Computed values

* Ca2MgAg4Al3 (P-4m2), Ti substituting for Ca, 25% Ti: LDA average DOS within approximately ±0.4 eV of the Fermi level 0.502 states/eV per atom, total spin magnetic moment of the cell 0.000 μB, largest atomic spin magnetic moment 0.000 μB
* Sc3Ir2In3 (P-62m), neutral vacant Sc site, periodic cell with 24 atoms: r2SCAN average DOS within approximately ±0.4 eV of the Fermi level 0.637 states/eV per atom
* Sc5Si3 (P63/mcm), Zr substituting for Sc (15-fold site), 1 in 20: PBEsol average DOS within approximately ±0.4 eV of the Fermi level 0.692 states/eV per atom
* La6GeAs3S2 (P-1), neutral Ge self-interstitial, periodic cell with 36 atoms: r2SCAN average DOS within approximately ±0.4 eV of the Fermi level 0.305 states/eV per atom
* Ba2Cu3O5 (C2/m), substitutional Li on the Cu site (4-fold site), 1 out of 15: r2SCAN+rVV10 average DOS within approximately ±0.4 eV of the Fermi level 0.364 states/eV per atom
* Fe6GaSi (P4/mmm), substitutional Li on the Ga site, 1 out of 4: r2SCAN average DOS within approximately ±0.4 eV of the Fermi level 0.715 states/eV per atom, near-E_F spin polarization -44.77 %, total spin magnetic moment of the cell 54.47 μB, largest atomic spin magnetic moment 2.535 μB
* L12 Fe3Ge: r2SCAN average DOS within approximately ±0.4 eV of the Fermi level 0.459 states/eV per atom, near-E_F spin polarization -3.86 %, largest atomic spin magnetic moment 2.745 μB; vs observed: ordered moment 2.2 μB (for Fe, magnetization and Mossbauer spectroscopy)
* BaCaCuAl (R3m), In substituting for Al, 1 in 7: HISS average DOS within approximately ±0.4 eV of the Fermi level 0.727 states/eV per atom